First-principles data

Q: What does MACE-MPA-0 (machine-learned potential) give for Ba3NbSn2O9 [P-3m1]?
A: The V/N is 14.8 Å³ per atom.

Q: What does WC give for Zr3IrRhNiAl3 [P-6]?
A: The V/N is 16.5 Å³ per atom.

Q: What does LDA give for Mn2CoGa [F-43m] (+2.4% (001) biaxial strain) (remark: doubtful)?
A: The V/N is 11.1 Å³ per atom.

Task: estimate the HSE result for SrCuPtGe2 [I-4m2].
Answer: V/N 19.4 Å³ per atom

When unstrained MgWO4 (P2/c) is measured, the volume is 10.98 Å³/atom (diffraction).
Task: estimate the PET-OMAD-S (machine-learned potential) result for monoclinic magnesium tungstate (+1% (001) biaxial strain).
Answer: V/N 11.1 Å³ per atom

Q: What does r²SCAN+D3(BJ)-ATM+SOC give for GaP2 [Pa-3]?
A: The V/N is 17.6 Å³ per atom.

Task: estimate the vdW-DF2 result for HgPbF6 [R-3].
Answer: V/N 16.9 Å³ per atom

Q: What does r²SCAN+rVV10 give for TiNiGe [P-6m2]?
A: The V/N is 13.5 Å³ per atom.

Q: What does PET-OMAD-S (machine-learned potential) give for GaAl3As2BiSb [Cm]?
A: The V/N is 26.4 Å³ per atom.

Task: estimate the rVV10 result for YLu2F3Br6 [C2/m] (+0.5% uniaxial strain parallel to [001]).
Answer: V/N 27.7 Å³ per atom

Q: What does PET-MAD-S 1.6 (machine-learned potential) give for Ca2CdZnSe2S2 [C2]?
A: The V/N is 28.2 Å³ per atom.

Task: estimate the PET-OMat-S (machine-learned potential) result for Au3CuCl4 [I-42m].
Answer: V/N 25.2 Å³ per atom

Experimentally, TiSe2 (P-3m1) has a volume of 21.60 Å³/atom (diffraction).
Task: estimate the GGA-PBEsol result for titanium diselenide [Fd-3m].
Answer: V/N 21.1 Å³ per atom

When GeO2 (P42/mnm) is measured, the volume is 9.20 Å³/atom (diffraction).
Task: estimate the r²SCAN+SOC result for GeO2 [Ima2].
Answer: V/N 19.2 Å³ per atom

Task: estimate the GGA-PBEsol result for Ti3MoCu2 [P4/mmm].
Answer: V/N 14.5 Å³ per atom

Q: What does LDA give for HfZrIn [P63/mmc]?
A: The V/N is 20.5 Å³ per atom.

In experiments on unstrained CdTe (F-43m), the volume is 34.01 Å³/atom (diffraction).
Q: What does GGA-PBEsol give for wurtzite CdTe [P63mc] (-1% uniaxial strain along [0001])?
A: The V/N is 34.1 Å³ per atom.

Task: estimate the TM result for NbMoSi4C6 [P3m1].
Answer: V/N 11.3 Å³ per atom

Task: estimate the PET-OMAD-S (machine-learned potential) result for MgHf2N [C2/m].
Answer: V/N 16.7 Å³ per atom

Q: What does MS1 give for lithium hydrogen selenide [Cc] (-1.6% uniaxial strain parallel to [001])?
A: The V/N is 18.3 Å³ per atom.

Task: estimate the OFR2 result for ordered Cd0.75Hg0.25Se [P-43m].
Answer: V/N 28.4 Å³ per atom

Task: estimate the r²SCAN result for IrSbTe [P2_13].
Answer: V/N 22.3 Å³ per atom

Task: estimate the r²SCAN+rVV10 result for TiPt5P [P4/mmm].
Answer: V/N 15.1 Å³ per atom

Task: estimate the HSE result for Au2In [Cmcm].
Answer: V/N 19.6 Å³ per atom

In the lab, unstrained TiCu2Al (Fm-3m) shows a volume of 13.66 Å³/atom (diffraction).
Q: What does HISS give for TiCu2Al [Fm-3m] (+1.6% biaxial strain in the (001) plane)?
A: The V/N is 13.5 Å³ per atom.

Task: estimate the r²SCAN+D3(BJ) result for Sc2SiGeS6 [R3].
Answer: V/N 21.4 Å³ per atom

Q: What does GGA-PBEsol give for CoRh2Pt [I-4m2]?
A: The V/N is 13.2 Å³ per atom.

Task: estimate the MACE-MPA-0 (machine-learned potential) result for CoPtNi2N [P4/mmm] (remark: not the ground state).
Answer: V/N 10.9 Å³ per atom

Q: What does GGA-PBEsol give for Cs2KMoBr6 [Fm-3m]?
A: The V/N is 35.7 Å³ per atom.

Q: What does SevenNet-l3i5 (machine-learned potential) give for CaCo2Ge2 [I4/mmm]?
A: The V/N is 16.3 Å³ per atom.

Task: estimate the r²SCAN result for TbMn2Si2 [I4/mmm] (remark: not the ground state; doubtful: the cell isn't fully relaxed).
Answer: V/N 15.7 Å³ per atom

Q: What does r²SCAN give for CdBe3STe3 [R3m]?
A: The V/N is 23.2 Å³ per atom.